First-principles data

| Crystal | Symmetry | System | Theory | Remark | Result | experimental value |
|---|---|---|---|---|---|---|
| LaYLu4N6 | C2, #5 | - | PET-MAD-S 1.6 (machine-learned potential) | - | bulk modulus 151 GPa | - |
| BaTiSe3 | P3m1 | - | r²SCANh | - | calculated widest gap near the Fermi level 1.174 eV; calculated gap between filled and empty levels 1.174 eV | BaTiSe3 (P31c): band gap 0.2 eV (lowest absorption edge in polarised infrared transmission) |
| SrRh2As2 | P21/c, #14 | (001) face, 16.7 Å film | HSE12s | - | density of states within about 0.2 eV of the Fermi level 0.281 states/eV per atom | - |
| SrAu2Cu | R-3m, #166 | Ni substituting for Cu (Ni_{Cu}), 1 in 8 | BEEF-vdW | doubtful: it includes the strain energy of another functional's geometry | substitution energy 0.40 eV | - |
| K2NaScF6 | - | (100)-oriented film, about 12 Å thick, with H for the outermost F | HSE06 | - | electron affinity 1.25 eV | - |
| In4NP2As | P1 | Ru substituting for In (site 3 of 4), 1 in 16 | SevenNet-l3i5 (machine-learned potential) | - | substitution energy 0.94 eV | - |
| ordered In0.75Al0.25N | Pm, #6 | neutral missing In atom (v_{In}) (site 6 of 6), 32-atom cell, from the pure elements | HSE06 | - | formation energy 6.23 eV | - |
| Cu2HgSnSe2Te2 | Fmm2 | neutral Se-on-Te antisite, 32-atom cell | BEEF-vdW | - | density of states within about 0.4 eV of the Fermi level 0.171 states/eV per atom | - |